Calculations on SnGe2Si3N8 (Pm) (-2% uniaxial strain along [100]) with PBEsol yield a volume of 11.9 Å³/atom.

With PBE, we obtain for α-AlAsO₄ a volume of 14.6 Å³/atom. In the lab, it shows a volume of 13.63 Å³/atom (293 K, diffraction).

With EAM (force field), we obtain for Fe₃Co₅ (Pm) (remark: doubtful) a volume of 11.3 Å³/atom.

Calculations on WSiO₄ (Pnna) with MACE-MPA-0 (machine-learned potential) yield a volume of 13.8 Å³/atom.